1. In3Ga4SbAs6 (space group R3m), -2% biaxial strain in the (0001) plane: PBEsol cell volume per atom 25 Å^3/atom
2. Pt3Ni4Cu (space group I4/mmm, #139): r²SCAN (remark: doubtful) cell volume per atom 13 Å^3/atom
3. C2HgN2O2 (space group C2/m, #12): rev-vdW-DF2 cell volume per atom 15 Å^3/atom
4. Nb3Au2 (space group I4/mmm, #139), -3% uniaxial strain along [001]: r²SCAN cell volume per atom 17 Å^3/atom [experiment: unstrained Nb3Au2 (I4/mmm): volume = 17.34 Å³/atom (diffraction)]
5. Sc4TiAsTe2 (space group P2/m, #10): HSE06 (remark: not the ground state) cell volume per atom 24 Å^3/atom
6. LaInTeSe (space group Pm): PBEsol cell volume per atom 28 Å^3/atom
7. CClN (space group I4mm, #107): SevenNet-0+D3(BJ) (machine-learned potential) cell volume per atom 24 Å^3/atom [experiment: CClN (Pmmn): volume = 21.63 Å³/atom (diffraction)]
8. SnCdSe2 (space group P3m1): r²SCAN cell volume per atom 33 Å^3/atom
9. LiHg2InSe2S2 (space group P-4, #81), +1% biaxial strain in the (001) plane: PET-OMAD-S (machine-learned potential) cell volume per atom 26 Å^3/atom
10. LaGaSbBi (space group C222_1, #20): PET-MAD-S 1.6 (machine-learned potential) cell volume per atom 29 Å^3/atom
11. Ni2Ge (space group P-62m, #189): PBEsol cell volume per atom 12 Å^3/atom
12. Ti3Mg (space group Pm-3m, #221): BLYP cell volume per atom 18 Å^3/atom
13. C14H20MnN2O10 (space group P-1, #2): optB88-vdW cell volume per atom 9 Å^3/atom [experiment: volume = 9.37 Å³/atom (295 K, diffraction)]
14. Ga2Al3PAs4 (space group Imm2): MACE-MPA-0 (machine-learned potential) cell volume per atom 23 Å^3/atom
15. hcp Cd (space group P6_3/mmc, #194), at 4.5 GPa: r²SCAN (remark: doubtful: the k-mesh, or the interpolation on it, may be too coarse) cell volume per atom 20 Å^3/atom [experiment: Cd (P63/mmc) at ambient pressure: volume = 21.59 Å³/atom (diffraction)]
16. MgAg2SnSe4 (space group I-4, #82): r2SCAN+SOC cell volume per atom 27 Å^3/atom
17. LaYNi2Ge4 (space group Amm2), +1.5% biaxial strain in the (001) plane: PBEsol cell volume per atom 18 Å^3/atom
18. Mg2Sn2SiO8 (space group C2/m, #12): MACE-MPA-0 (machine-learned potential) cell volume per atom 12 Å^3/atom
19. NiVO4 (space group C2/m, #12), +3% uniaxial strain along [010]: PBEsol (remark: doubtful) cell volume per atom 11 Å^3/atom
20. Ag2HgPbS2Te2 (space group C2, #5): r²SCAN cell volume per atom 30 Å^3/atom
21. pseudowollastonite-type SrSiO3: rigid-ion Morse (force field) cell volume per atom 15 Å^3/atom [experiment: volume = 14.92 Å³/atom (293 K, diffraction)]
22. Pt4Si5 (space group I4/mmm, #139): MACE-MPA-0 (machine-learned potential) (remark: doubtful: it relaxed to a cell whose proportions differ from the given one's by over 8%) cell volume per atom 15 Å^3/atom
23. Sn2ZrO4 (space group P4_2/mbc, #135): HSE06 cell volume per atom 17 Å^3/atom
24. MnIrCoSn (space group F-43m, #216): SevenNet-0 (machine-learned potential) cell volume per atom 15 Å^3/atom